Calculated properties

Q: What does HSE06@PBE give for Cd4Te3Se (P-43m, no. 215) (-3% biaxial strain in the (111) plane)?
A: The calculated minimum direct band gap is 1.336 eV.

In experiments on In0.75Ga0.25P (P63mc), the band gap is 1.6 eV (nanostructure, 10 K, photoluminescence assigned to band-to-band emission).
Task: estimate the LAK result for In3GaP4 (R3m).
Answer: calculated minimum direct band gap 1.384 eV

Task: estimate the GGA-PBE result for Ti2N2O (Cmc2_1, no. 36) (-4.5% uniaxial strain along [100]).
Answer: calculated minimum direct band gap 2.095 eV

Task: estimate the LDA result for TiSi2O6 (C222).
Answer: calculated minimum direct band gap 4.376 eV

Task: estimate the GGA-PBE result for SnSiGeO6 (P1, no. 1) (-3% biaxial strain in the (001) plane).
Answer: calculated minimum direct band gap 3.003 eV

Q: What does HSE06@PBE give for Mo4S3Se5 (Pm, no. 6) (+1% uniaxial strain along [100], other dimensions held)?
A: The calculated minimum direct band gap is 1.650 eV.

Q: What does GGA-PBE give for Pb2HfTiS6 (Pmm2, no. 25)?
A: The calculated minimum direct band gap is 1.112 eV.

Task: estimate the LDA result for Ga4AlBAs6 (Cm, no. 8).
Answer: calculated minimum direct band gap 0.174 eV

When unstrained Se (P3221) is measured, the smallest direct gap is 1.95 eV (at an unstated temperature).
Task: estimate the r²SCAN result for Se (P3_121, no. 152) (+3.6% shear strain between [0001] and [11-20]).
Answer: calculated minimum direct band gap 0.639 eV

Q: What does HSE06@PBE give for Pb3SeTe2 (P-3m1, no. 164) (at 2 GPa)?
A: The calculated minimum direct band gap is 0.893 eV.

Task: estimate the PBE0 result for Mg2TiSiO6 (R3, no. 146).
Answer: calculated minimum direct band gap 5.955 eV

Q: What does r²SCAN give for YInN2 (P2_1/m, no. 11)?
A: The calculated minimum direct band gap is 1.182 eV.

Task: estimate the PBE+D3(BJ) result for WSTe (P-3m1, no. 164).
Answer: calculated minimum direct band gap 1.518 eV

Experimentally, unstrained Cu3AsS4 (Pmn21) has a smallest direct gap of 1.44 eV (optical and photocurrent spectra).
Task: estimate the PBEsol0 result for orthorhombic Cu3AsS4 (+0.8% biaxial strain in the (001) plane).
Answer: calculated minimum direct band gap 1.656 eV

Q: What does GGA-PBEsol give for SrCaTi2O6 (I-42m, no. 121) (+1.6% biaxial strain in the (001) plane)?
A: The calculated minimum direct band gap is 2.100 eV.

When In0.5Ga0.5N (alloy, wurtzite, P63mc) is measured, the band gap is 1.75 eV (film, 295 K, optical absorption).
Q: What does RPBE give for InGaN2 (Pmn2_1, no. 31) (+1% uniaxial strain along [010])?
A: The calculated minimum direct band gap is 0.431 eV.